First-principles data

* C7NbTa6 (space group R-3m, No. 166), external pressure of 12 GPa: PBEsol mean atomic volume 11 Å^3/atom
* Ru3PtPdNi (space group Pmm2), -1% biaxial strain in the (001) plane: CHGNet 0.3.0 (machine-learned potential) mean atomic volume 14 Å^3/atom
* B2CoNi3 (space group C2, No. 5): MACE-MPA-0 (machine-learned potential) mean atomic volume 9 Å^3/atom
* F3HK4 (space group P4/mmm, No. 123): PBE+D3 mh* (harmonic average over directions) 1.340 m0, Voigt–Reuss–Hill shear modulus 14.10 GPa, Young's modulus (Voigt–Reuss–Hill average) 35.58 GPa, stiffness matrix element C11 43.20 GPa, stiffness matrix element C12 20.64 GPa
* BiTe (space group R-3m): PBE+D3(BJ) formation energy -0.1 eV/atom [expt.: BiTe (P-3m1): formation enthalpy = -34 kJ/mol (298 K, EMF of concentration cells)]
* B2CoFe (space group P21/m, No. 11): revTPSS total magnetic moment per atom 0.3 μB per atom
* germanium(IV) sulfide (GeS2), two-dimensional structure: HSE06@PBE calculated Eg (direct) 2.829 eV
* ReS4V (space group P-6m2, No. 187): PET-OMat-S (machine-learned potential) (remark: doubtful: it includes the strain energy of another functional's geometry) formation energy -0.6 eV/atom
* Sc2Ru3Ni3C2 (space group P-4m2): revPBE formation energy -0.3 eV/atom
* Co3MgO4 (space group P2/m, No. 10): PBEsol a 3.028 Å, b lattice parameter 2.863 Å, lattice constant c 8.284 Å, density 6.154 g/cm^3, average distance from each atom to its closest neighbor 2.055 Å, lattice angle β of the conventional cell 95.17 °
* GaNbO6Pb2 (space group P4/mmm, No. 123), under biaxial strain of +1% in the (100) plane: MACE-MPA-0 (machine-learned potential) mean atomic volume 13 Å^3/atom
* GaLuO3 (space group P63/mmc, No. 194), under biaxial strain of +1% in the (0001) plane: PBEsol elastic strain energy 1.505 meV atom⁻¹, average in-plane stress (σxx + σyy)/2 (tensile > 0) 2.228 GPa
* ordered Mg0.5Zn0.5O (space group Cmmm, No. 65): r²SCAN a 7.766 Å, b lattice parameter 7.780 Å, lattice constant c 3.269 Å, density 4.092 g/cm^3, average distance from each atom to its closest neighbor 1.946 Å
* RuIr2 (space group Amm2): LDA density of states N(E) averaged over approximately EF ± 0.2 eV 0.990 states/eV per atom
* HfZrSiPd (space group Pm): rev-vdW-DF2 formation energy -0.7 eV/atom
* Sr3Si2Sb4 (space group C2/c): LAK (remark: doubtful) average electron effective mass 0.54 m0